Computed values

1. ordered Sn$_{0.25}$Si$_{0.75}$O$_2$ [P3m1, No. 156]: LDA V/N 19.2 Å³ per atom
2. In$_4$Ag$_6$AuNi [Cm, No. 8], (010) biaxial strain, ε = +1%: r2SCAN V/N 18.4 Å³ per atom
3. B20 NiSi [P213]: PBEsol V/N 11.2 Å³ per atom; vs experimental value: NiSi (Pnma): volume = 12.09 Å³/atom (diffraction)
4. ordered Cd$_{0.5}$Zn$_{0.5}$Br$_2$, free-standing 2D crystal: HSEsol theoretical minimum direct band gap 4.652 eV
5. W3MoS4Te4 [Pm]: LDA density of states N(E) averaged over approximately E$_F$ ± 0.4 eV 0.320 states/eV per atom
6. low cristobalite (silicon(IV) oxide), external pressure of 3 GPa: PBE+D3(BJ)-ATM minimum optical phonon frequency ω$_{min}$ at the Γ point (imaginary modes negative) 80.75 cm^-1
7. Sb$_2$SC [P6$_3$/mmc, No. 194]: MACE-MPA-0 (machine-learned potential) compression modulus 96 GPa
8. Hg$_2$SrCd [Fm$\bar{3}$m, No. 225]: LDA V/N 23.0 Å³ per atom